DFT results

Q: What does PET-MAD-S 1.6 (machine-learned potential) give for HfNbCN (space group P3m1)?
A: The bulk elastic modulus is 271 GPa.

Task: estimate the DFT-LDA result for trigonal PbTa₂O₆ (lead metatantalate) (space group P3̄1m).
Answer: bulk elastic modulus 114 GPa

Q: What does DFT (PBEsol) give for chalcopyrite lithium gallium telluride (space group I4̄2d) (at 2 GPa)?
A: The bulk elastic modulus is 38 GPa.

Q: What does MACE-MPA-0 (machine-learned potential) give for tetragonal Hf1 N4 Ti2 Zr1 (space group P4/mmm)?
A: The bulk elastic modulus is 259 GPa.

Task: estimate the DFT (PBEsol) result for WRuRhAl (space group P4mm).
Answer: bulk elastic modulus 263 GPa

Task: estimate the PET-OMAD-S (machine-learned potential) result for cubic Ca3 Ge2 Mg1 (space group Pn3̄m).
Answer: bulk elastic modulus 37 GPa

Q: What does PET-OMAD-S (machine-learned potential) give for cubic Nb3 W1 (space group Fm3̄m)?
A: The bulk elastic modulus is 176 GPa.

Task: estimate the DFT (PBEsol) result for wurtzite zinc sulfide (space group P6₃mc) (at 2.5 GPa).
Answer: bulk elastic modulus 90 GPa
When ZnS (P63mc) at ambient pressure is measured, the bulk modulus is 80 GPa (energy-dispersive x-ray diffraction in a diamond anvil cell).

Q: What does DFT (PBEsol) give for LiTlSe2 (space group I-42d)?
A: The bulk elastic modulus is 31 GPa.

Q: What does DFT-LDA give for cubic BAs (space group F-43m)?
A: The bulk elastic modulus is 147 GPa.
Experiment gives BAs (F-43m) a bulk modulus of 148 GPa (zinc blende).

Q: What does PET-OMAD-S (machine-learned potential) give for AlBP2 (space group P-4m2)?
A: The bulk elastic modulus is 111 GPa.

Q: What does DFT (PBEsol) give for cubic Cs₂NaYCl₆ (cesium sodium yttrium chloride) (space group Fm3̄m)?
A: The bulk elastic modulus is 21 GPa.

Q: What does DFT (PBEsol) give for tetragonal Bi1 La2 Sb1 (space group P4/mmm)?
A: The bulk elastic modulus is 55 GPa.

Task: estimate the DFT (PBEsol) result for CsRb3Cl4 (space group Pm-3m).
Answer: bulk elastic modulus 16 GPa

Task: estimate the PET-OMAD-S (machine-learned potential) result for AgBiTe2 (space group R-3m).
Answer: bulk elastic modulus 50 GPa

Task: estimate the DFT (PBEsol) result for rock-salt HfN (space group Fm-3m).
Answer: bulk elastic modulus 294 GPa
Experimentally, it has a bulk modulus of 260 GPa.

Q: What does PET-OMAD-S (machine-learned potential) give for trigonal Cd1 S1 Se1 Zn1 (space group P3m1) (on the lattice of HgZnSSe)?
A: The bulk elastic modulus is 57 GPa.

Task: estimate the DFT (PBEsol) result for KHgAs (space group P63/mmc).
Answer: bulk elastic modulus 29 GPa

Task: estimate the DFT (PBEsol) result for tetragonal Ge1 Si1 V1 (space group I4mm).
Answer: bulk elastic modulus 164 GPa

Task: estimate the DFT (PBEsol) result for cubic Au1 Cu6 Pd1 (space group Fm3̄m).
Answer: bulk elastic modulus 174 GPa

Task: estimate the DFT (PBEsol) result for ZnSe (zinc selenide) (-1% biaxial strain in the (001) plane).
Answer: bulk elastic modulus 68 GPa
Experiment gives unstrained ZnSe (zincblende, F-43m) a bulk modulus of 62.4 GPa.

Task: estimate the r2SCAN meta-GGA result for rhombohedral I1 O3 Rb1 (space group R3m).
Answer: bulk elastic modulus 27 GPa

Q: What does DFT (PBEsol) give for B2 LuMg (space group Pm-3m)?
A: The bulk elastic modulus is 47 GPa.

Task: estimate the PET-OMat-S (machine-learned potential) result for rhombohedral In1 N2 Sc1 (space group R3m).
Answer: bulk elastic modulus 127 GPa